DFT results

MACE-MPA-0 (machine-learned potential) gives monoclinic CoRhAs2P2 in Pc, No. 7 a transverse elastic wave velocity in the polycrystal of 3.562 km/s and a θ_D from the mean sound velocity of 473.9 K.
r²SCAN+rVV10 predicts that aluminum-site hafnium in monoclinic aluminum niobate (sublattice concentration 1/6) (remark: doubtful: it includes the strain energy of another functional's geometry) has a substitution energy of 0.21 eV.
HSE06+D3(BJ) predicts that Zn substituting for In (site 3 of 3) in In3GaSe4 in Cm (1 in 12) has a calculated max. energy gap near E_F of 1.024 eV and a calculated highest occupied to lowest unoccupied eigenvalue gap of 0.000 eV.
When WS1.4Se0.6 (alloy, P63/mmc) is measured, the optical gap is 1.81 eV (1 layer, micro-photoluminescence peak). HSE06+D3(BJ) predicts that Br substituting for Se (site 3 of 3) in W5S7Se3 in Cm (1 in 9) has a calculated max. energy gap near E_F of 1.291 eV and a calculated highest occupied to lowest unoccupied eigenvalue gap of 0.000 eV.